First-principles data

| compound | symmetry | method | remark | computed band gap [eV] | experiment |
|---|---|---|---|---|---|
| ZnHoCsTe3 | Cmcm | DFT-HSE06 | 4f levels left out | 2.1 | band gap 2.12 eV (approximate value) |
| InBaKBr4 | I2_12_12_1 | G0W0 with spin-orbit coupling | - | 5.2 | - |
| Tl2SbF5 | P4mm | DFT-HSE06 | - | 4.6 | - |
| Y2PI2 | P-3m1 | rev-vdW-DF2 | - | 0.0 | - |
| Bi4Pd2Cs | P4/mmm | r²SCAN+rVV10 | - | 0.0 | - |
| CaRb2H4 | I4/mmm | DFT-r2SCAN | - | 3.8 | - |
| AlGeSe | R-3m | HSE06+D3 | - | 1.3 | - |
| uranyl oxide | Cmmm | r²SCAN+rVV10 | - | 2.1 | UO3 (Pm-3m): band gap 2.17 eV (experimental value quoted from Idriss) |
| LaRa2I2Br5 | P2_1/m | DFT-HSE06 | - | 4.3 | - |
| LiAs3O4Cl2 | P1 | DFT-HSE06 | - | 3.8 | - |
| AlGaSb2 | R3m | DFT-HSE06 | - | 1.0 | - |
| BiRhDy | Pnma | DFT-r2SCAN | 4f levels left out | 0.0 | - |
| Nb2Se3S3 | Pm | rev-vdW-DF2 | - | 0.0 | - |
| strontium metaniobate | Pmc2_1 | G0W0 with spin-orbit coupling | - | 3.6 | SrNb2O6 (P21/c): band gap 4.18 eV (powder, UV-vis diffuse reflectance absorption edge) |
| Ba3GeN3H | R3m | DFT-HSE06 | - | 1.4 | - |
| BeCaB2O5 | I-4 | DFT-HSE06 | - | 5.9 | - |
| HfZnN2 | P3m1 | DD-r²SCANH with spin-orbit coupling | - | 3.5 | - |
| strontium zinc niobate | P-3m1 | DFT-r2SCAN | - | 3.3 | - |
| CsGeAs3O6 | R3m | G0W0 with spin-orbit coupling | - | 4.2 | - |
| Pb2BrCl3 | R3m | DD-r²SCANH with spin-orbit coupling | - | 4.0 | - |
| ZnAg2Br3Cl | Pmn2_1 | r²SCAN+rVV10 | - | 2.5 | - |
| SiHF | Pnma | DFT-HSE06 | - | 2.9 | - |
| WTi2 | P-3m1 | DFT-r2SCAN | - | 0.0 | - |
| SnCsP | P6_3mc | DFT-HSE06 | - | 1.0 | - |